{"compound": "rhombohedral Sc2Te3 (scandium(III) telluride)", "space_group": "R-3c", "method": "PET-OMAD-S (machine-learned potential)", "bulk modulus B [GPa]": 46}
{"compound": "tetragonal Br4CsGeRb", "space_group": "I4mm", "method": "HSEsol", "calculated min. direct gap [eV]": 1.679}
{"compound": "rhombohedral AgInTe2 (silver indium telluride)", "space_group": "R3m", "method": "r²SCAN", "remark": "without LO-TO splitting", "highest Γ-point phonon frequency [cm⁻¹]": 186, "expt.": "AgInTe2 (I-42d): highest zone-centre phonon 168 cm⁻¹ (far-infrared reflectivity)"}
{"compound": "Pt5Se6Te4", "space_group": "P3m1", "system": "+2.25% uniaxial strain along [11-20]", "method": "LDA", "electronic DOS in a window of about ±0.4 eV centered on the Fermi energy [states/eV per atom]": 0.347}
{"compound": "orthorhombic Cs2Mg4SSe3", "space_group": "Amm2", "method": "GAM", "cell volume per atom [A^3/atom]": 32.6}
{"compound": "Zr2Zn", "space_group": "C2/m", "method": "PET-OMat-S (machine-learned potential)", "E_form [eV/atom]": -0.19}
{"compound": "monoclinic InO4Rh", "space_group": "P2_1/c", "method": "rMS-RPBEl", "remark": "doubtful: it includes the strain energy of another functional's geometry", "E_form [eV/atom]": -0.76}
{"compound": "tetragonal CaSiSnZn2", "space_group": "I-4m2", "method": "HSE06", "cell volume per atom [A^3/atom]": 21.1}
{"compound": "VNi5", "space_group": "Cmmm", "method": "r²SCAN", "remark": "without LO-TO splitting", "highest Γ-point phonon frequency [cm⁻¹]": 288}
{"compound": "RbTlIn2Cl4", "space_group": "P2/m", "system": "+3.6% biaxial strain in the (010) plane, other dimensions held", "method": "PBEsol", "remark": "without LO-TO splitting", "highest Γ-point phonon frequency [cm⁻¹]": 139}
{"compound": "wolframite-type nickel molybdate", "space_group": "P2/c", "system": "-3% biaxial strain in the (001) plane", "method": "r2SCAN+rVV10", "remark": "not the ground state", "cell volume per atom [A^3/atom]": 10.0}
{"compound": "orthorhombic Cu2Ru", "space_group": "Cmcm", "method": "r2SCAN-L", "E_form [eV/atom]": 0.26}
{"compound": "Ru2N", "space_group": "P63/mmc", "method": "HSE06", "calculated band-gap energy [eV]": 0.00}
{"compound": "Pb2Ge3", "space_group": "C2/m", "method": "r²SCAN", "electronic DOS in a window of about ±0.2 eV centered on the Fermi energy [states/eV per atom]": 0.141}
{"compound": "tetragonal CaGaRh2Si", "space_group": "I4mm", "method": "rMS-RPBEl", "E_form [eV/atom]": -0.84}
{"compound": "trigonal AlN2Y", "space_group": "P3m1", "system": "-0.5% biaxial strain in the (10-10) plane", "method": "PET-OMAD-S (machine-learned potential)", "cell volume per atom [A^3/atom]": 14.0}
{"compound": "trigonal C2N2Nb3Ta", "space_group": "P3m1", "method": "r2SCAN+SOC", "electronic DOS in a window of about ±0.2 eV centered on the Fermi energy [states/eV per atom]": 0.495}
{"compound": "triclinic Au2CuGa3Sn3Zr3", "space_group": "P-1", "method": "PBEsol", "remark": "without LO-TO splitting", "highest Γ-point phonon frequency [cm⁻¹]": 227}
{"compound": "monoclinic AgSe4Sr2Y", "space_group": "P2/m", "system": "at 4 GPa", "method": "r²SCAN", "static dielectric constant ε_0": 14.1}
{"compound": "orthorhombic Mg3STe2", "space_group": "Imm2", "method": "HSE06", "cell volume per atom [A^3/atom]": 29.6}
{"compound": "Al3As2Sb", "space_group": "P3m1", "system": "+1% biaxial strain in the (0001) plane", "method": "MS2", "cell volume per atom [A^3/atom]": 25.3}
{"compound": "cubic AlCo2Ta", "space_group": "Fm-3m", "system": "-2.25% biaxial strain in the (001) plane", "method": "LDA", "magnetization M [Bohr magnetons per atom]": 0.21, "expt.": "unstrained AlCo2Ta (L2_1, Fm-3m): saturation moment per atom 0.375 μB"}
{"compound": "BSeF", "space_group": "Amm2", "method": "rVV10", "bulk modulus B [GPa]": 20}
{"compound": "cubic NiSb2 (nickel diantimonide)", "space_group": "Fm-3m", "system": "on the lattice of PtSb2", "method": "SevenNet-l3i5 (machine-learned potential)", "remark": "without LO-TO splitting", "highest Γ-point phonon frequency [cm⁻¹]": 32}